HfSn3Se6S2, 2D form, biaxial strain ε∥ = +1.5%; GGA-PBEsol; E_vac − E_CBM: 5.92 eV
trigonal TiSiC2 in P3m1; GGA-PBEsol; calculated direct gap Eg,dir: 1.037 eV
ThTe2I2, sheet; HSE; E_vac − E_CBM: 3.75 eV
LiNbO2S in Cc, +2.25% biaxial strain in the (001) plane; GGA-PBEsol; atomic volume: 13.5 Å³ per atom
trigonal Ga5AlN6 in P3m1, -1.5% (0001) biaxial strain; PBE+D3; average electron effective mass: 0.21 m_e
tetragonal Nb2CuCo in P4/mmm; MACE-MPA-0 (machine-learned potential); E_form: 0.00 eV/atom
tetragonal Cu2MnHfS4 in I-42m; MACE-MPA-0 (machine-learned potential) (remark: not the ground state); bulk modulus B0: 70 GPa
tetragonal MgMnGe in P4/nmm, [001] axis strained uniaxially by -0.75%; PET-OMat-S (machine-learned potential); atomic volume: 16.2 Å³ per atom [measured: unstrained MgMnGe (P4/nmm): volume = 17.14 Å³/atom (diffraction)]
tetragonal EuGa4 in I4/mmm, +4.5% equibiaxial strain in (001), other strain components zero; LDA (VWN); magnetic moment: 1.38 Bohr magnetons per atom [measured: unstrained EuGa4 (I4/mmm): saturation moment per atom = 1.38 μB (single crystal, in a saturating field, saturation magnetization)]
alpha-Mg3Bi2 in P-3m1; GGA-PBE; E_form: -0.22 eV/atom [measured: formation enthalpy = -155 kJ/mol (La2O3 type (D5_2), 298 K)]
beta-PdCu, pressure: 12 GPa; revPBE (remark: doubtful); DOS near EF (about ±0.2 eV): 0.642 states/eV per atom
WVC2 in Pmm2; GGA-PBEsol; DOS near EF (about ±0.2 eV): 0.745 states/eV per atom; avg. Fermi velocity vF: 2.944 10⁵ m/s
orthorhombic TaNb2Ru9 in Cmmm, +1.6% (100) biaxial strain; optB88-vdW; DOS near EF (about ±0.4 eV): 1.163 states/eV per atom
trigonal Sn2GeSeTe2 in P3m1, [1-100], [0001] shear strain component = +1.5%; GGA-PBE (remark: doubtful: the gap is so narrow that the bands may be inverted); mh* (harmonic average over directions): 0.089 m_e
monoclinic ordered Sb2Se0.5Te2.5 in Cm; r²SCAN+rVV10; atomic volume: 32.6 Å³ per atom
tetragonal NaCs3BrICl2 in P4/mmm; GGA-PBEsol; atomic volume: 43.2 Å³ per atom